Hf1 O9 Pb3 Ti2 (Cmmm) (at a pressure of 2 GPa) was studied in LDA, where its a-axis length equals 5.566 Å, its lattice parameter b equals 16.69 Å, its lattice parameter c equals 3.962 Å, its mass density equals 9.379 g/cm3, its mean nearest-neighbour (NN) spacing equals 2.072 Å and its minimum distance from Hf to its nearest neighbors equals 1.981 Å. Within PBEsol, Mo1 N3 Ti1 V1 (P3m1) (at a pressure of 2 GPa) is found to have an a-axis length of 2.914 Å, a lattice parameter c of 7.458 Å, a mass density of 7.169 g/cm3, a mean nearest-neighbour (NN) spacing of 2.067 Å, a minimum distance from V to its nearest neighbors of 2.011 Å and a maximum distance from V to its first-shell neighbors of 2.087 Å. Measurements on unstrained Sr3Mo2O7 (I4/mmm) find a = 3.967, c = 20.588 Å (powder, X-ray diffraction). Within PBE, bilayer Ruddlesden-Popper Sr₃Mo₂O₇ (+2% (001) biaxial strain) is found to have an a-axis length of 4.076 Å, a lattice parameter c of 20.35 Å, a mass density of 5.567 g/cm3, a mean nearest-neighbour (NN) spacing of 2.149 Å, a minimum distance from Sr to its nearest neighbors of 2.433 Å and a maximum distance from Sr to its first-shell neighbors of 2.892 Å. Li1 Na1 O1 (P4/nmm) (-2.4% (001) biaxial strain) was studied in PBEsol, where its a-axis length equals 3.283 Å, its lattice parameter c equals 5.438 Å, its mass density equals 2.602 g/cm3, its mean nearest-neighbour (NN) spacing equals 2.116 Å, its minimum distance from Na to its nearest neighbors equals 2.399 Å and its maximum distance from Na to its first-shell neighbors equals 3.039 Å.